DFT results

trigonal Al₃GaN₄ (#156) by MACE-MPA-0 (machine-learned potential) -> volume 10.9 Å³/atom
cubic AlCo₃ (#221) by r2SCAN meta-GGA -> volume 11.5 Å³/atom
Ca2Ru2N3 (C2/m) by DFT (PBEsol) -> volume 14.1 Å³/atom
orthorhombic V₂Cr₂Al₅ (#71), (001) in-plane biaxial strain of +1% by PET-OMat-S (machine-learned potential) -> volume 14.3 Å³/atom
orthorhombic Ti₅Co₆Cu (#71), [001] axis strained uniaxially by +3% by r2SCAN meta-GGA -> volume 12.5 Å³/atom
orthorhombic Mg₄Te₃S (#38) by HSE06 hybrid DFT -> volume 31.8 Å³/atom
cubic Li₂PtH₆ (#225) by vdW-DF-C09 -> volume 8.1 Å³/atom
tetragonal Ta₄Pt₅Pd (#123), [100] axis strained uniaxially by +3% by DFT (PBEsol) -> volume 15.9 Å³/atom
monoclinic CoPt₂PdSi₄ (#6) by DFT-LDA -> volume 13.7 Å³/atom
monoclinic Pb₆SnS₃Se₄ (#8) by DFT (PBEsol) -> volume 26.9 Å³/atom
SrPb2Te3 (P-3m1) by r2SCAN meta-GGA -> volume 36.0 Å³/atom
LiGaGeSe4 (I-4) by MACE-MPA-0 (machine-learned potential) -> volume 25.6 Å³/atom
antiperovskite Ba3SnO (Pm-3m), +2.4% biaxial strain in the (110) plane by DFT-LDA -> volume 31.3 Å³/atom; vs experiment: unstrained Ba3SnO (Pm-3m): volume 32.34 Å³/atom (diffraction)
tetragonal SmAg₂Ge₂ (#139), (001) in-plane biaxial strain of -2% by MACE-MPA-0 (machine-learned potential) -> volume 20.0 Å³/atom
hexagonal LaYO₃ (#187), (0001) in-plane biaxial strain of -1.6% by MACE-MPA-0+D3(BJ) (machine-learned potential) -> volume 20.1 Å³/atom
orthorhombic Ag₂Al (#59), (001) in-plane biaxial strain of -0.5% by r2SCAN meta-GGA -> volume 16.6 Å³/atom
MgPd2Zn (Pm-3m) by r2SCAN meta-GGA -> volume 14.7 Å³/atom
Ti₄AlN₃ MAX phase, (0001) in-plane biaxial strain of -1.2% by DFT (PBEsol) -> volume 10.9 Å³/atom; vs experiment: unstrained Ti4AlN3 (P63/mmc): volume 11.33 Å³/atom (diffraction)
Ge2PbCl7F (Cm) by rev-vdW-DF2 -> volume 28.6 Å³/atom
chalcopyrite CuBSe₂ (#122), (100) in-plane biaxial strain of -0.5% by DFT (PBEsol) -> volume 16.5 Å³/atom
monoclinic LaWO₄ (#15), (010) in-plane biaxial strain of +2% by r2SCAN meta-GGA -> volume 13.9 Å³/atom
hexagonal Hf₂InP (#194), (0001) in-plane biaxial strain of -0.75% by PET-OMAD-S (machine-learned potential) -> volume 20.0 Å³/atom
tetragonal HfRhIn₅ (#123) by HSE06 hybrid DFT -> volume 21.4 Å³/atom
tetragonal Pd₉CoSn₂ (#123) by DFT (PBEsol) -> volume 15.1 Å³/atom
chalcopyrite MgSiP₂, [100] axis strained uniaxially by +0.5% by HSE06 hybrid DFT -> volume 20.7 Å³/atom; vs experiment: unstrained MgSiP2 (I-42d): volume 20.65 Å³/atom (diffraction)
zircon-type HfSiO₄, [001] axis strained uniaxially by +0.5% by HSE06 hybrid DFT -> volume 10.7 Å³/atom; vs experiment: unstrained HfSiO4 (I41/amd): volume 10.73 Å³/atom (diffraction)
tetragonal CePtSi (#109), under an applied pressure of 4.5 GPa by HSE06 hybrid DFT -> volume 19.6 Å³/atom
La4CoBi2 (Cmmm) by DFT (PBEsol) -> volume 29.4 Å³/atom
hexagonal CeFe₂Zn₃ (#191) by DFT (PBEsol) (remark: doubtful) -> volume 15.2 Å³/atom
Mg3HfTi2Ag6 (Cmmm) by DFT (PBEsol) -> volume 17.5 Å³/atom
AuAl8 (I4/mmm), +0.75% biaxial strain in the (100) plane by DFT (PBEsol) -> volume 16.3 Å³/atom
monoclinic Zr₂CoGe (#11) by DFT (PBEsol) -> volume 17.3 Å³/atom